First-principles data

[r2SCAN+rVV10] rhombohedral Mo₂NbC₂ [R3̄m, no. 166]: E_form = -0.33 eV atom⁻¹
[SevenNet-l3i5 (machine-learned potential)] SrAg2BiF8 [P-1] (remark: without LO-TO splitting): highest-frequency Γ mode without LO–TO splitting = 352 1/cm
[PBEsol] hexagonal Ir₃Nb₃Ge₂Si [P6̄2m, no. 189]: cell volume per atom = 15.1 Å^3/atom
[HSE06] HgGa2SSe3 [P1]: cell volume per atom = 25.5 Å^3/atom
[MACE-MPA-0 (machine-learned potential)] tetragonal AlRhTa₄ [I422, no. 97]: bulk modulus = 229 GPa
[MACE-MPA-0+D3(BJ) (machine-learned potential)] monoclinic HgPbBaO₂Cl₂ [Cm, no. 8], at the lattice parameters of BaPbHgO₂Br₂: bulk modulus = 23 GPa
[r²SCAN] orthorhombic W₃Zr₂Nb₃ [Immm, no. 71]: unit-cell parameter a = 3.284 Å, lattice constant b = 4.754 Å, length of lattice vector c = 18.57 Å, ρ = 11.60 g/cm^3, nearest-neighbor distance averaged over all atoms = 2.754 Å, shortest W–neighbor distance in the first coordination shell = 2.727 Å
[r²SCAN] Na8Ba2Bi3Sb [Pm]: directional harmonic mean hole mass ⟨1/mh*⟩⁻¹ = 0.249 m₀
[r2SCAN+D3(BJ)] tetragonal AgLaS [P4/nmm, no. 129]: theoretical band gap Eg = 0.00 eV
[PBEsol] tetragonal InBa₂O₃Br [P4/nmm, no. 129]: bulk modulus = 61 GPa
[HSE06] trigonal Ga₅Sb₃N₇As [P3m1, no. 156]: electronic DOS in a window of about ±0.4 eV centered on the Fermi energy = 0.254 states/eV per atom
[MACE-MPA-0 (machine-learned potential)] triclinic Ni₁₂PtFeCo₄ [P1̄, no. 2], +2% [100] uniaxial strain, lateral dimensions fixed: total energy per atom referenced to zero strain = 4.945 meV atom⁻¹, tension-positive uniaxial stress = 6.822 GPa
[mBEEF] orthorhombic In₂BSbAs₂ [Imm2, no. 44], under uniaxial strain of +1% in the [100] direction: electronic DOS in a window of about ±0.2 eV centered on the Fermi energy = 0.089 states/eV per atom
[HSE06] tetragonal CuMgSTe [P4/mmm, no. 123], external pressure of 3 GPa: theoretical band gap Eg = 0.00 eV
[PET-OMAD-S (machine-learned potential)] tetragonal ordered Cd₀.₆Zn₀.₄S [I4̄m2, no. 119]: E_form = -0.70 eV atom⁻¹
[HSE06+D3] LuGaCl6 [C2]: ρ = 3.517 g/cm^3, nearest-neighbor distance averaged over all atoms = 2.405 Å, unit-cell parameter a = 6.409 Å, lattice constant b = 11.11 Å, length of lattice vector c = 6.426 Å, β (conventional cell) = 109.2 deg
[HSE06] tetragonal NiCs₂BrCl₅ [I4mm, no. 107], biaxially strained by +2.4% in the (001) plane: electron band mass = 1.18 m₀
[r²SCAN] Pt5Au [P-62m]: cell volume per atom = 15.7 Å^3/atom
[r²SCAN] hexagonal SnIn [P6̄m2, no. 187]: unit-cell parameter a = 3.273 Å, length of lattice vector c = 17.45 Å, ρ = 7.190 g/cm^3, nearest-neighbor distance averaged over all atoms = 3.273 Å
[optB88-vdW] monoclinic ordered Sn₀.₅Ge₀.₅S₀.₅Se₀.₅ [P2₁/m, no. 11], biaxially strained by +2% in the (001) plane, cell otherwise fixed: theoretical minimum direct energy gap = 1.237 eV
[r²SCAN] monoclinic Bi₅VCa₄O₁₃ [Pm, no. 6]: magnetic moment per atom = 0.09 Bohr magnetons per atom
[r2SCAN+rVV10] Pb2As2S3Po2 [P-3m1]: modulus of rigidity (Hill average) = 23.27 GPa, VRH Young's modulus = 59.42 GPa, second-order elastic constant C11 = 93.60 GPa, second-order elastic constant C12 = 29.22 GPa, second-order elastic constant C13 = 28.83 GPa
[HSE06] tetragonal ordered NaIn₀.₅Ga₀.₅Te₂ [I4̄2m, no. 121]: cell volume per atom = 36.3 Å^3/atom
[B3LYP] orthorhombic Hg₂Mg₂CsAs₃ [Pmmm, no. 47]: theoretical minimum direct energy gap = 0.913 eV
[PBEsol] cubic PdFeNb₆ [Pm3̄, no. 200]: theoretical band gap Eg = 0.00 eV
[MACE-MPA-0 (machine-learned potential)] tetragonal Al₃WCo₂ [P4̄m2, no. 115] (remark: without LO-TO splitting): highest-frequency Γ mode without LO–TO splitting = 337 1/cm
[rMS-RPBEl] PtSe2 [Pnnm]: cell volume per atom = 20.8 Å^3/atom [observed: PtSe2 (P-3m1): volume = 20.18 Å³/atom (diffraction)]
[OFR2] tetragonal CrTi₂N₃ [I4/mmm, no. 139], biaxially strained by -2.25% in the (001) plane: electronic DOS in a window of about ±0.2 eV centered on the Fermi energy = 0.332 states/eV per atom, spin polarisation near the Fermi level = -26.95 %, largest atomic spin magnetic moment = 2.124 μ_B, total energy per atom referenced to zero strain = 20.99 meV atom⁻¹, half-trace of the in-plane stress tensor (compression negative) = -17.42 GPa
[WC] monoclinic HgNaSe [C2/m, no. 12]: E_form = -0.56 eV atom⁻¹
[LDA] Sn13C [I-4m2]: electronic DOS in a window of about ±0.4 eV centered on the Fermi energy = 0.206 states/eV per atom
[rev-vdW-DF2] γ-selenium(IV) oxide: electron band mass = 0.89 m₀
[r²SCAN] MgLa3Ru [Pm-3m], +1% biaxial strain in the (001) plane: ρ = 5.256 g/cm^3, nearest-neighbor distance averaged over all atoms = 2.998 Å, shortest Mg–neighbor distance in the first coordination shell = 3.916 Å, d_max from Mg to its first coordination shell = 3.949 Å, strain along the (001) plane normal = -0.704 %